First-principles data

compound, symmetry, system, method, remark, result, experimental value
AgIn5Se8, P-42m, "Pb replacing In (PbIn) (site 2 of 2), 1 in 10", PBEsol, -, calculated gap between filled and empty levels 0.000 eV, -
TiPtSi, Pnma, -, r2SCAN, -, lattice constant a 6.357 Å; lattice constant b 3.794 Å; lattice constant c 7.350 Å, "a = 6.335, b = 3.801, c = 7.336 Å (powder XRD, on the paper's own axes)"
Ni12Al2BiSb, Fmm2, "Ga replacing Al (GaAl), 1 in 4", PBEsol, -, density of states within about 0.4 eV of the Fermi level 0.813 states/eV per atom, -
Ti3N2, R-3c, "(0001) surface, 4.8 Å film", BLYP, -, work function 4.32 eV, -
tetragonal PbTiO3, P4mm, -, PBEsol, -, mean electronic relative permittivity 7.195; long-wavelength refractive index (mean over directions) 2.682, "electronic permittivity 6.25, refractive index 2.668 (ceramic, at 633 nm)"
boron monophosphide, P6_3/mmc, "2D slab, 1 layer", rev-vdW-DF2, -, cleavage energy 0.35 J/m², -
Co4AlSiO8, I-4m2, "Sn replacing Co (SnCo), 1 in 8", PBE, -, density of states within about 0.4 eV of the Fermi level 0.435 states/eV per atom; spin polarisation near the Fermi level -98.31 %; net spin moment of the cell 21 μB; largest spin moment on one atom 2.549 μB, -
hexagonal iron monogermanide(10-10) surface, -, 7.1 Å film, PBEsol, -, net magnetic moment 0.77 μB per atom, -
Mg5CdO6, C2/m, "neutral Cd antisite on the Mg site (CdMg) (site 2 of 3), 36-atom cell", HSE06@PBE, -, calculated widest gap near the Fermi level 4.049 eV; calculated gap between filled and empty levels 4.049 eV, -
cubic strontium titanium trioxide, Pm-3m, "neutral Ti antisite on the Sr site (TiSr), 40-atom cell", PBE, -, mean outward shift of the defect site's first shell of neighbours -0.048 Å; largest shift of a host atom 0.048 Å, -
CdCl2-type cobaltous chloride, -, "2D slab, 3 layers", LDA, -, net magnetic moment 1.00 μB per atom, -
BeGeAs2(11-20) surface, R3m, 3.8 Å film, PBEsol, -, mean distance to the nearest neighbour 2.252 Å; distance between the film's outermost nuclei 2.425 Å; shortest distance between two atoms 2.191 Å, -
InCr3O4Cl4, Pmm2, "2D slab, 2 layers", LDA+U, -, largest spin moment on one atom 2.981 μB, -
yttrium orthotantalate(100) surface, P2_1, 15.3 Å film, PBEsol, -, ionization potential 6.83 eV, -
Nb3VC2(11-20) surface, P3m1, 4.6 Å film, PET-OMAD-S (machine-learned potential), -, surface energy 3.02 J/m², -
zinc-blende AlAs, F-43m, -, PBE, -, lattice constant a 5.728 Å; density 3.601 g/cm³; mean distance to the nearest neighbour 2.480 Å; mean distance from Al to its 4 nearest neighbours 2.480 Å, "a = 5.661 Å (zincblende, 298 K), density 3.76 g/cm³ (zincblende)"
In2AsSb, P-4m2, "neutral Sb vacancy (VSb), 32-atom cell, from the pure elements", PBEsol, doubtful: it includes the strain energy of another functional's geometry, formation energy 2.35 eV, -
TiFeCo2, Fm-3m, -, r2SCAN, -, largest spin moment on one atom 3.074 μB, -
GaBP2, P-4m2, -, rSCAN, -, calculated widest gap near the Fermi level 0.658 eV; calculated gap between filled and empty levels 0.658 eV, -
Ba2FeNiF8, Cm, -, PET-OMat-S (machine-learned potential), -, shear modulus (Hill average) 22.35 GPa; Young's modulus (Hill average) 59.29 GPa; highest zone-centre vibration of the computed cell 453.8 cm⁻¹; Poisson's ratio (Hill average) 0.326; longitudinal speed of sound in a polycrystal 4.271 km/s; transverse speed of sound in a polycrystal 2.168 km/s, -
GeSiO4(100) surface, Cmmm, 15.3 Å film, WC, -, ionization potential 7.96 eV, -
InAlS3, Cm, -, PBE+D3(BJ), -, mean spacing of the layers 8.936 Å, -
orthorhombic thallium monofluoride, Pbcm, "2D slab, 2 layers", rev-vdW-DF2, -, electron affinity 2.59 eV, -
In6AlP2As5, P1, "neutral In vacancy (site 6 of 6), 28-atom cell", r²SCAN+rVV10, "doubtful: the moment doesn't fit the electron count, so bands are partly filled on this k-mesh", net spin moment of the cell 0.657 μB; largest spin moment on one atom 0.217 μB, -
rhombohedral tungsten(IV) sulfide, -, "2D slab, 4 layers", SCAN, doubtful, ionization potential 5.16 eV, "WS2 (R3m): ionisation energy 5.74 eV (film, 1 layer)"
InGaS2, P6_3mc, "2D slab, 4 layers", r²SCAN+D4, -, mean electron effective mass 0.23 electron masses, -
Hf3TiO8, Immm, -, PBEsol, -, volume 11.9 Å³ per atom, -
silver subfluoride (Ag2F), P-3m1, "(10-10) surface, 12.7 Å film", PBE, -, calculated band gap 0.00 eV, "bulk Ag2F (P-3m1): band gap 0 eV (a metal, no gap)"
Co2NiSi6, P-3m1, "neutral N interstitial, 36-atom cell, from the pure elements", SevenNet-0 (machine-learned potential), doubtful, formation energy 0.96 eV, -
chromic fluoride, R-3c, "neutral F vacancy (VF), 32-atom cell", PBEsol, -, net spin moment of the cell 25 μB; largest spin moment on one atom 3.163 μB, -
ZrRuN2(11-20) surface, R-3m, 6.6 Å film, PBE, -, surface energy 2.56 J/m², -
Cu2InGaO4, P-3m1, "neutral In vacancy, 32-atom cell", PBEsol, -, net spin moment of the cell 2.999 μB; largest spin moment on one atom 0.223 μB, -